Ga<sub>2</sub>NAs (space group R3m, no. 160), (11-20) face, 5.4 Å film | PBEsol | electron affinity: 4.61 eV
SrGeF (space group R-3m), (11-20) surface, 8.1 Å film | r2SCAN | electron affinity: 2.81 eV
ordered Sc<sub>0.875</sub>Ga<sub>0.125</sub>N (space group C2/m, no. 12), substitutional O impurity at the N site (site 2 of 4), 1 in 24 | LDA | computed widest gap near the Fermi level: 0.218 eV | computed gap between filled and empty levels: 0.000 eV
CsClF<sub>2</sub> (space group Pnnm, no. 58) | SCAN+rVV10 | hole mass (harmonic mean over directions): 4.503 m_e
SrCu (space group Pnma, no. 62), neutral vacant Sr site (site 2 of 2), 32-atom cell | r2SCAN | mean outward shift of the defect site's first shell of neighbours: 0.076 Å | largest shift of a host atom: 0.225 Å
Ru<sub>5</sub>Pt (space group P-6m2, no. 187), (11-20) face, 8.1 Å film | LDA | density of states within about 0.2 eV of the Fermi level: 1.401 states/eV per atom
SrZnSn2 (space group P21/m), (010) surface, 4.5 Å film | PET-MAD-S 1.6 (machine-learned potential) | surface energy: 0.63 J/m²
RbScO<sub>2</sub>, slab model of the (110) surface, about 10 Å thick (on the ordered crystal's own axes) | PBEsol | ionization potential: 4.34 eV
CaMgAg<sub>2</sub>Au<sub>3</sub> (space group C2, no. 5) | LDA (remark: doubtful: it includes the strain energy of another functional's geometry) | energy of formation: -0.44 eV per atom
YHBrI (space group P6<sub>3</sub>mc, no. 186), 2D form, 3 layers | r²SCAN+rVV10 (remark: doubtful) | ionization potential: 5.99 eV
Zr5Ru4Ni (space group P4/mmm), (110) surface, 6.8 Å film | r2SCAN | computed band gap: 0.00 eV
YVO<sub>3</sub> (space group Pnma, no. 62) | r²SCAN+D3(BJ) | largest spin moment on one atom: 1.617 μB [experimental value: ordered moment 1.6 μB (distorted perovskite, below 71 K, for V, neutron scattering)]